With DFT (PBEsol), we obtain for PdNi (R-3m) (biaxial ε∥ = -1%, (0001) plane) a net magnetic moment μ of 0.53 μB/atom.

Calculations on a freestanding sheet of MnBi2Se2Te2 with r2SCAN meta-GGA yield a net magnetic moment μ of 0.71 μB/atom.

Calculations on IrCo3 (R-3m) with r2SCAN meta-GGA yield a net magnetic moment μ of 1.60 μB/atom.

Calculations on VHfZrNbO8 (I-4) with HSEsol yield a net magnetic moment μ of 0.17 μB/atom.

Calculations on OsNi2GaO6 (P21/c) with r2SCAN meta-GGA yield a net magnetic moment μ of 0.00 μB/atom.

With LDA (VWN), we obtain for CdCl2-type CoCl2 (R-3m) a net magnetic moment μ of 1.00 μB/atom.

With r2SCAN meta-GGA, we obtain for BaScV2O6 (P-1) a net magnetic moment μ of 0.30 μB/atom.

Calculations on Fe7Pd (Cmmm) with DFT-LDA yield a net magnetic moment μ of 2.15 μB/atom.

Calculations on EuCd2As2 (P-3m1) with DFT-LDA yield a net magnetic moment μ of 1.39 μB/atom. In the lab, EuCd2As2 (P-3m1) shows a saturation moment per atom of 1.42 μB (trigonal layered, in a saturating field, 2 K, SQUID magnetisation).

Calculations on Mn3IrN (P-4m2) (-2.4% uniaxial strain along [100]) with DFT (PBE) yield a net magnetic moment μ of 0.00 μB/atom.

With DFT (PBE), we obtain for La2Mn3AuSi4 (P-4m2) a net magnetic moment μ of 0.63 μB/atom.

Calculations on RbCrW2O8 (P-3m1) with PBE+U yield a net magnetic moment μ of 0.25 μB/atom.